| crystal | space group | theory | calculated E_gap [eV] | measured |
|---|---|---|---|---|
| K2NiP2 | Cmcm | HSE | 1.85 | - |
| BaNb2O3N2 | C2/m | HSE | 1.58 | - |
| sodium aluminum telluride NaAlTe2 | I4/mcm | r2SCANh | 2.29 | - |
| LiBiOTe | P3m1 | HSE | 1.21 | - |
| molybdenum oxide MoO3 | Pc | HSE | 3.67 | MoO3 (Pnma): band gap 2.8 eV (powder, diffuse reflectance) |
| Na2SiN2 | Pbcn | r²SCAN | 2.84 | - |
| Bi2MgGeTe5 | P3m1 | HSE | 1.39 | - |
| 1T-Lu2CCl2 | P-3m1 | r2SCAN+D4 | 1.16 | - |
| silver lead oxide AgPbO2 | C2/m | HSE | 1.19 | - |
| rocksalt KI | - | r2SCAN+rVV10 | 4.58 | optical gap 5.8 eV (lowest absorption peak) |
| silver lead magnesium selenide Ag2PbMgSe4 | I-4 | HSE | 0.49 | - |
| CaMgGeO4 | Pnma | HSE | 5.59 | - |
| strontium mercury bismuth hydride SrHgBiH | P3m1 | HSE | 0.13 | - |
| Zn3O2Se | Cmc2_1 | HSE | 2.14 | - |
| Ca3Ga2N4 | C2/c | HSE | 3.18 | - |
| dolomite-type SrSn(BO3)2 | R-3 | HSE | 5.79 | - |
| demicheleite-(I) (BiSI) | - | r2SCAN+rVV10 | 1.33 | band gap 1.51 eV (powder, diffuse reflectance) |
| cesium zinc tin selenide Cs2ZnSnSe4 | I-42m | HSE | 2.69 | - |
| KBO2 | R-3c | HSE | 5.98 | - |
| iron gallium hydride Fe3GaH | Pm-3m | GGA-PBE | 0.00 | - |
| silver bismuth bromide AgBiBr4 | Imma | HSE | 2.43 | - |
| intermetallic LiZnIn | Pnma | r²SCAN | 0.00 | - |
| actinium gallium oxide AcGaO3 | R-3c | an optimally tuned hybrid with spin-orbit coupling | 5.44 | - |
| potassium barium iodide KBaI3 | Pnma | r2SCAN+rVV10 | 3.81 | - |